First-principles data

DFT-PBEsol run on W3Co3Ge2Si (P-62m), on the lattice of Ti3Co3Ge2Si finished: mean distance to the nearest neighbour = 2.397 Å, mean distance from the W site to its 15 nearest neighbours = 2.834 Å
DFT-PBE run on WP2 (Cmc21), +1% biaxial strain in the (100) plane finished: longest distance from P to its first shell of neighbours = 2.183 Å, strain normal to the (100) plane = -0.629 %
SevenNet-l3i5 (machine-learned potential) run on Ge2O6ScTa (Fm-3m, no. 225) (remark: without LO-TO splitting) finished: highest zone-center phonon = 894 cm⁻¹
SevenNet-l3i5 (machine-learned potential) run on NiSbYb (F-43m, no. 216), +1.2% biaxial strain in the (001) plane finished: energy relative to the unstrained cell = 2.724 meV/atom, mean in-plane stress, positive in tension = 1.662 GPa
PET-OMat-S (machine-learned potential) run on CuFeOS (Pm, no. 6) (remark: doubtful: it relaxed to a cell whose proportions differ from the given one's by over 8%) finished: volume = 14.6 Å³ per atom; vs measured: CuFeOS (P4/nmm): volume = 15.78 Å³/atom (296 K, diffraction)
DFT-PBEsol run on CoSe (P63/mmc, no. 194), +1% uniaxial strain along [0001] finished: theoretical band gap = 0.00 eV
r2SCAN+SOC run on Bi2Te3, sheet finished: electron affinity = 5.14 eV
DFT (LDA) run on CSe6Sn2 (C222, no. 21) (remark: doubtful: it relaxed to a cell whose proportions differ from the given one's by over 8%) finished: volume = 32.1 Å³ per atom
DFT-PBEsol run on TiVCo2Si2 (P21/m) finished: density of states within about 0.4 eV of the Fermi level = 0.788 states/eV per atom
SevenNet-0 (machine-learned potential) run on Ga (Cmce), +0.5% biaxial strain in the (100) plane (remark: doubtful: it relaxed to a cell whose proportions differ from the given one's by over 8%; without LO-TO splitting) finished: highest zone-center phonon = 182 cm⁻¹; vs measured: unstrained Ga (Cmce): highest zone-centre phonon = 246 cm⁻¹ (Raman scattering)
DFT-PBEsol run on Al4AsSb3 (R3m), +3% biaxial strain in the (0001) plane (remark: doubtful: the gap is so narrow that the bands may be inverted) finished: electron effective mass = 0.10 electron masses
DFT (LDA) run on SnPtS4 (P3m1), +1.6% biaxial strain in the (0001) plane (remark: doubtful) finished: hole mass (harmonic mean over directions) = 1.037 m_e
PBEsol+D3(BJ) run on Ag3LiS4Zn2 (Imm2, no. 44), at 5 GPa finished: theoretical band gap = 0.15 eV
DFT-PBE run on AsIn2Sb (P-4m2, no. 115) finished: volume = 33.0 Å³ per atom
rev-vdW-DF2 run on Pt4S3Se5 (P3m1, no. 156) finished: volume = 19.6 Å³ per atom
DFT-PBEsol run on GaO7VY2 (Cm, no. 8), -2.25% uniaxial strain along [010] finished: energy relative to the unstrained cell = 1.609 meV/atom, uniaxial stress, positive in tension = -1.443 GPa
CHGNet 0.3.0 (machine-learned potential) run on rutile F2Mg (P42/mnm, no. 136), +0.8% biaxial strain in the (001) plane finished: energy relative to the unstrained cell = 0.610 meV/atom, mean in-plane stress, positive in tension = 1.118 GPa
DFT-PBEsol run on Mn2S4Sn (Cmmm, no. 65), +2.4% biaxial strain in the (001) plane, other dimensions held finished: largest spin moment on one atom = 4.139 μB, energy relative to the unstrained cell = 7.586 meV/atom, mean in-plane stress, positive in tension = 2.754 GPa
r2SCAN+D3(BJ) run on In2Al2N3Sb (P3m1), at 1 GPa finished: change in volume = -1.305 %
DFT-PBEsol run on rhombohedral AlLaO3, +2% biaxial strain in the (11-20) plane finished: hole mass (harmonic mean over directions) = 1.337 m_e, energy relative to the unstrained cell = 9.382 meV/atom, mean in-plane stress, positive in tension = 7.335 GPa
DFT-r2SCAN run on Br6PbZr, sheet, -3% biaxial strain in its plane finished: theoretical smallest direct gap = 2.995 eV
DFT-r2SCAN run on Cd4MnS5 (R3m, no. 160), -3% biaxial strain in the (0001) plane finished: largest spin moment on one atom = 4.362 μB
r2SCAN+D4 run on CaMgO2 (Fd-3m, no. 227) (remark: doubtful: it includes the strain energy of another functional's geometry) finished: formation energy = -3.08 eV per atom
SevenNet-0 (machine-learned potential) run on Si4TiV (Amm2, no. 38) finished: volume = 13.6 Å³ per atom